Within r²SCAN+D4, Sm$_{2}$Mn$_{3}$Sb$_{4}$S$_{12}$ (space group C2/m) is found to have a formation energy of -1.06 eV/atom.
cerium tetraboride (CeB$_{4}$) (space group P4/mbm) was studied in r²SCAN-L, where its formation energy equals -0.65 eV/atom.
pyrite-type silicon diarsenide (space group Pa-3) was studied in r²SCAN+D3, where its formation energy equals -0.01 eV/atom. In experiments on SiAs2 (Pbam), the formation enthalpy is -11.1 kJ/mol (298 K, direct synthesis drop calorimetry).
Within r²SCAN+D4, NaH (space group Fm-3m) is found to have a formation energy of -0.31 eV/atom. Experiment gives NaH (Fm-3m) a formation enthalpy of -56.275 kJ/mol, or -0.29163 eV/atom (298.15 K).
yellow indium(I) chloride was studied in LDA, where its formation energy equals -0.92 eV/atom. In the lab, it shows a formation enthalpy of -186.2 kJ/mol (298.15 K).
Within GGA-PBE, ε-iron monosilicide (space group P2$_{1}$3) is found to have a formation energy of -0.51 eV/atom. Experimentally, it has a formation enthalpy of -80.4 kJ/mol (298 K).
Within r²SCAN+D3, HfPtSn (space group F-43m) is found to have a formation energy of -1.09 eV/atom.
C15 YIr$_{2}$ (space group Fd-3m) was studied in rVV10, where its formation energy equals -0.81 eV/atom. In experiments on YIr2 (Fd-3m), the formation enthalpy is -0.6156 eV/atom (powder, direct synthesis calorimetry at 1473 K).
Within revTPSS, chalcopyrite zinc germanium phosphide is found to have a formation energy of -0.15 eV/atom. Experiment gives it a formation enthalpy of -96.7 kJ/mol.
Within r²SCAN+D4, Ce$_{3}$Pd$_{3}$Bi$_{4}$ (space group I-43d) is found to have a formation energy of -0.90 eV/atom.
YNiSb (space group F-43m) was studied in GGA-PBEsol, where its formation energy equals -0.95 eV/atom.
CaTaO2N (space group Pmc21) was studied in vdW-DF3-opt2, where its formation energy equals -2.63 eV/atom.
chalcopyrite manganese germanium diphosphide was studied in HSE, where its formation energy equals -0.30 eV/atom.
Within GGA-PBEsol, LuAg2 (space group I4/mmm) is found to have a formation energy of -0.34 eV/atom.
europium diselenide (EuSe$_{2}$) (space group I4/mcm) was studied in HSEsol, where its formation energy equals -1.54 eV/atom.
Within B3LYP, delta-YH2 (space group Fm-3m) is found to have a formation energy of -0.79 eV/atom. When YH2 (Fm-3m) is measured, the formation enthalpy is -54 kcal/mol (298.15 K).
chalcopyrite silver gallium selenide was studied in vdW-DF-cx, where its formation energy equals -0.38 eV/atom. In the lab, it shows a formation enthalpy of -239.4 kJ/mol, or -0.6203 eV/atom (298 K, EMF).
Within r²SCAN, corrected for spin-orbit coupling, ordered chalcopyrite zinc tin phosphide is found to have a formation energy of -0.27 eV/atom. Experimentally, it has a formation enthalpy of -86.6 kJ/mol, or -0.224 eV/atom.
Cs$_{3}$Cu$_{2}$I$_{5}$ (space group Pnma) was studied in B3LYP, where its formation energy equals -1.24 eV/atom.
Within HSE06+D3, calcite-type zinc carbonate is found to have a formation energy of -1.53 eV/atom. In the lab, ZnCO3 (R-3c) shows a formation enthalpy of -810.7 kJ/mol (298 K).
AlOCl (space group Pmmn) was studied in vdW-DF2, where its formation energy equals -2.66 eV/atom. When it is measured, the formation enthalpy is -2.746 eV/atom (powder, 298 K, solution calorimetry).
Li2ZrF6 (space group P-31m) was studied in BLYP, where its formation energy equals -3.57 eV/atom.
barium hexaboride (BaB$_{6}$) (space group Pm-3m) was studied in GGA-PBEsol, where its formation energy equals -0.44 eV/atom. Measurements on it find a formation enthalpy of -79.6 kcal/mol (298 K).
antifluorite potassium telluride was studied in vdW-DF3-opt2, where its formation energy equals -1.04 eV/atom.
Within r²SCAN+D3, celestine (strontium sulfate) (space group Pnma) is found to have a formation energy of -2.47 eV/atom. Experimentally, it has a formation enthalpy of -345.3 kcal/mol (celestite, 298 K).
Within RPBE, Sr-122 (SrFe$_{2}$As$_{2}$) (space group I4/mmm) is found to have a formation energy of -0.50 eV/atom.
Fe$_{2}$BP$_{3}$O$_{12}$ (space group P6$_{3}$/m) was studied in r²SCAN0, where its formation energy equals -2.42 eV/atom.
Tb$_{3}$Fe$_{5}$O$_{12}$ garnet was studied in RPBE, where its formation energy equals -2.04 eV/atom.
Within RPBE, pyrite-type RuS2 (space group Pa-3) is found to have a formation energy of -0.42 eV/atom. Experimentally, it has a formation enthalpy of -47.7 kcal/mol, or -0.689 eV/atom (laurite).
Within PBE0, defect chalcopyrite zinc gallium selenide (space group I-4) is found to have a formation energy of -0.79 eV/atom.
Within revTPSS, barium orthotitanate (Ba$_{2}$TiO$_{4}$) (space group P2$_{1}$/c) is found to have a formation energy of -3.05 eV/atom. Experiment gives Ba2TiO4 (P21/c) a formation enthalpy of -538 kcal/mol (298 K).
L12 Mn$_{3}$Ir (space group Pm-3m) was studied in r²SCANh, where its formation energy equals -0.36 eV/atom.